Calculated properties

When Co2GaAs [Pmm2, orthorhombic] (spin-orbit: if heavy) is calculated with r²SCAN, the 300 K resistivity of 8-nm-wide square nanowires from r2SCAN, corrected for spin-orbit interaction where applicable is 4.4 uOhm cm.

When Ca7Ge2Bi2 [R-3m, rhombohedral] (temperature: 900, bands: hse06, carriers: holes, doping: 19) is calculated with strained cells' stresses (r²SCAN), the longitudinal elastic modulus (AMSET input) is 63 GPa.

When CuAu2O4 [I41/a, tetragonal] is calculated with r²SCAN+U, the ρ_calc is 10.31 g/cm3 and the energy above the convex hull of competing phases is 0 meV atom⁻¹.

As measured, TaC (Fm-3m) has a work function of 3.93 eV (298 K). When the (10-12) facet of TaC [P63/mmc, hexagonal] is calculated with r²SCAN, the work function is 4.2 eV.

We ran r²SCAN on Ba9La2Ti12O36 [P3m1, trigonal] and found that its static dielectric constant κ is 83.

When ZrSnO4 [Cmmm, orthorhombic] is calculated with HSE, the calculated minimum vertical gap between the valence and conduction bands is 3.89 eV.

Experiment gives Mn2Mo3O8 (P63mc) a volume of 11.50 Å³/atom (diffraction). When Mn2Mo3O8 [P63mc] is calculated with r²SCANh, the atomic volume is 11 Å^3/atom.

We ran r²SCAN's bands fitted to HSE06's (with spin-orbit coupling) on CuP2 [P21/c, monoclinic] (temperature: 600, bands: hse06, carriers: holes, doping: 19) and found that its SOC-included HSE06 gap of the input bands is 1.52 eV.